Crystal; Symmetry; System; Theory; Remark; Result; experiment
(11-20)-oriented wurtzite indium nitride surface; No. 186; 7.2 Å slab; DFT-r2SCAN; -; computed smallest direct gap 0.795 eV; bulk InN (P63mc): band gap = 0.7 eV (photoluminescence)
In4Ga4P2Sb3As3; No. 5; -; LAK; -; computed band gap 0.33 eV; -
(100)-oriented YNi2Si2 surface; No. 139; 7.9 Å slab; DFT-r2SCAN; -; surface energy 1.93 J/m2; -
(010)-oriented marcasite-type iron diselenide surface; -; 11.6 Å slab; DFT-PBEsol; doubtful: it includes the strain energy of another functional's geometry; surface energy 1.23 J/m2; -
corundum-type Ti2O3; R-3c; (0001) surface, 9.3 Å film; DFT-PBE; -; work function 3.19 eV; Ti2O3 (R-3c): work function = 3.9 eV (single crystal, (10-12) face, UHV cleaved)
(110)-oriented AuInSn surface; No. 107; 9.3 Å slab; DFT-PBE; -; "mean distance to the nearest neighbour 2.859 Å; distance between the film's outermost nuclei 7.540 Å; shortest distance between two atoms 2.835 Å"; -
Pb2SSe; R-3m; (10-10) surface, 6.1 Å film; DFT-PBE; -; ionization energy 4.24 eV; -
CaZrSi2; -; (010) thin film, thickness ≈ 8 Å, indices referred to the ordered cell, Mg substituted for the outermost Ca; DFT-PBE; -; work function 4.09 eV; -
In2GaAlN4; No. 82; -; DFT-PBEsol; -; "lattice constant a 4.733 Å; lattice constant c 9.276 Å"; -
Hf2ZrS6; No. 148; ultrathin sheet, 2 monolayers; PBE+D3(BJ); -; hole mass (harmonic mean over directions) 0.262 m_e; -
Sr4MoRuO8; No. 65; -; DFT-PBE; doubtful: the gap is so narrow that the bands may be crossed or inverted; computed band gap 0.09 eV; -
cubic gallium nitride; -; -; PBE0@PBE; -; computed smallest direct gap 3.648 eV; band gap = 3.3 eV (cubic)